MACE-MPA-0 (machine-learned potential) gives Ge1 Si1 Ta1 Ti1 [Pmmm] (+1% biaxial strain parallel to (001)) an average volume per atom of 16.1 A^3/atom. PW91 gives Hf1 N2 Zr1 [R$\bar{3}$m] (-0.75% biaxial strain parallel to (0001)) an average volume per atom of 11.9 A^3/atom. PBEsol predicts that Ge1 Ta1 [P6$_3$/mmc] has an average volume per atom of 16.5 A^3/atom. PET-OMat-S+D3(BJ) (machine-learned potential) gives Ga3 In1 Se3 Te1 [P3m1] (+2% biaxial strain parallel to (0001)) an average volume per atom of 27.6 A^3/atom. PBE predicts that Ag2 Cd1 Mg1 [Fm$\bar{3}$m] has an average volume per atom of 18.9 A^3/atom. Experimentally, it has a volume of 18.29 Å³/atom (diffraction). MACE-MPA-0 (machine-learned potential) gives Ba2 O6 Pb1 Zr1 [Fm$\bar{3}$m] an average volume per atom of 15.9 A^3/atom. LDA predicts that ZrGeO4 [Cmmm] has an average volume per atom of 10.9 A^3/atom. Measurements on ZrGeO4 (I41/a) find a volume of 10.41 Å³/atom (diffraction). rigid-ion Morse (force field) predicts that BaTiO3 [Amm2] (+3% biaxial strain in the (001) plane) (remark: doubtful) has an average volume per atom of 13.4 A^3/atom. Experimentally, unstrained BaTiO3 (Amm2) has a volume of 12.85 Å³/atom (diffraction). PBE predicts that YInN2 [P4/mmm] (+2% biaxial strain in the (001) plane) has an average volume per atom of 14.4 A^3/atom. PET-OMAD-S (machine-learned potential) predicts that N2 Sn1 Ti4 Zn1 [P$\bar{6}$m2] has an average volume per atom of 13.3 A^3/atom. r²SCAN predicts that In1 N4 Y3 [R$\bar{3}$m] has an average volume per atom of 14.1 A^3/atom. RPBE+U predicts that gamma-CuI (+1% biaxial strain parallel to (111)) has an average volume per atom of 30.8 A^3/atom. In the lab, unstrained CuI (F-43m) shows a volume of 27.74 Å³/atom (diffraction). r²SCAN gives orthorhombic perovskite LaMnO$_3$ (+1.6% biaxial strain parallel to (001)) an average volume per atom of 12.2 A^3/atom. When unstrained LaMnO3 (Pnma) is measured, the volume is 12.12 Å³/atom (diffraction). MACE-MPA-0 (machine-learned potential) gives Ba2Ti2Se3Te3 [P-6m2] an average volume per atom of 29.9 A^3/atom. PBEsol predicts that Co1 Fe1 Mn1 Ni1 [Pmm2] (+0.8% biaxial strain parallel to (001)) has an average volume per atom of 10.5 A^3/atom. r²SCAN+rVV10 predicts that Hf3 N4 [I$\bar{4}$3d] has an average volume per atom of 15.2 A^3/atom. rev-vdW-DF2 gives Pt1 Se8 Sn3 [P$\bar{3}$m1] (+1% biaxial strain parallel to (0001)) an average volume per atom of 24.8 A^3/atom. rev-vdW-DF2 predicts that Mo1 Nb3 Se8 [Pmm2] (+3% biaxial strain parallel to (010)) has an average volume per atom of 22.5 A^3/atom. PBE gives Au2Cu2InBi [I4mm] an average volume per atom of 19.8 A^3/atom. PBEsol gives Ge1 Si1 Sn2 [R3m] (at a pressure of 0.5 GPa) an average volume per atom of 27.4 A^3/atom. PBE predicts that Al1 Ga2 P3 [P3m1] has an average volume per atom of 20.9 A^3/atom. PBEsol predicts that rock-salt MnO [Fm-3m] (remark: not the ground state) has an average volume per atom of 10.2 A^3/atom. When MnO (Fm-3m) is measured, the volume is 10.97 Å³/atom (diffraction). PBE gives MgSb2TiS6 [R3] an average volume per atom of 22.7 A^3/atom. PBE gives B2 NiMn (-1% biaxial strain parallel to (001)) an average volume per atom of 12.4 A^3/atom. As measured, unstrained NiMn (Pm-3m) has a volume of 13.23 Å³/atom (diffraction). SevenNet-l3i5 (machine-learned potential) gives rock-salt ZnO [Fm$\bar{3}$m] (+2% biaxial strain parallel to (111)) an average volume per atom of 10.4 A^3/atom. Experimentally, unstrained ZnO (P63mc) has a volume of 11.80 Å³/atom (diffraction). r²SCAN gives Ca1 Ge1 H2 O4 [I$\bar{4}$2d] (at a pressure of 3 GPa) an average volume per atom of 9.9 A^3/atom. RPBE gives AuCuSn2 [P-3m1] (+1% biaxial strain in the (0001) plane) an average volume per atom of 22.6 A^3/atom. PBE gives fluorite-type SnO2 [Fm-3m] an average volume per atom of 11.4 A^3/atom. Experimentally, SnO2 (P42/mnm) has a volume of 11.91 Å³/atom (diffraction). PBEsol predicts that GaRu2Al [Fm-3m] has an average volume per atom of 13.3 A^3/atom. PBE+U predicts that Eu1 Gd2 Se4 [I$\bar{4}$2d] has an average volume per atom of 25.4 A^3/atom. r²SCAN gives La2 Lu2 Si3 [P$\bar{6}$m2] (at a pressure of 1.5 GPa) an average volume per atom of 29.8 A^3/atom. PBEsol gives Bi4 Br1 N1 O4 [C2/m] (uniaxially strained by -1.5% along [010]) an average volume per atom of 17.8 A^3/atom.